Hf-Co-Sn compound Hf<sub>2</sub>CoSn (P2<sub>1</sub>/m, #11), (010)-oriented surface, d<sub>slab</sub> = 3.6 Å; HSE06; electronic density of states near the Fermi level (within about 0.2 eV): 0.592 states/eV per atom
Ca-Cu-Ga compound Ca<sub>3</sub>Cu<sub>2</sub>Ga<sub>9</sub> (C2/m, #12), neutral Ga vacancy (6-fold site), 28-atom supercell, elemental reference states; PBEsol; formation energy E<sub>f</sub>: 1.23 eV
ZrS<sub>2</sub> (zirconium sulfide), atomically thin sheet; LDA; EA: 5.57 eV
GaBNP (C2/m), sheet, 5 layers; HISS+SOC; computed E<sub>g</sub>: 2.49 eV
Fe-Pd-Ni compound Fe<sub>6</sub>PdNi<sub>5</sub> (Cmmm, #65), (010)-oriented surface, d<sub>slab</sub> = 15.9 Å; PBEsol; magnetization M: 1.66 μB per atom
MgVO<sub>3</sub> (magnesium vanadium oxide) (Cmcm, #63), Sb on the vanadium site, 1 in every 6 substituted; r2SCAN+D3(BJ)-ATM; net spin magnetic moment per cell: 4 μB; largest atomic spin magnetic moment: 0.798 μB
Cs<sub>2</sub>SiH<sub>2</sub>F<sub>4</sub> (C2/m, #12), (010)-oriented surface, d<sub>slab</sub> = 8.8 Å; HSE06; EA: 1.68 eV
Y8FeGa2 (C2/m), (110) surface, 4.8 Å film; HSE06; computed E<sub>g</sub>: 0.00 eV
Ac2SiBr2 (P-3m1), sheet, 2 layers; r2SCAN+D3(BJ)-ATM; ionization potential: 4.74 eV
Ag2HgSI2 (Cmc21); r2SCAN; average volume per atom: 31.7 A^3/atom; vs experiment: volume = 30.60 Å³/atom (diffraction)
Mg<sub>2</sub>Sn<sub>2</sub>GeO<sub>8</sub> (C2/m, #12); HSE06; computed E<sub>g</sub>: 4.12 eV
NaRaIrH6 (F-43m); r2SCAN+rVV10+SOC; conduction-band effective mass: 0.69 mₑ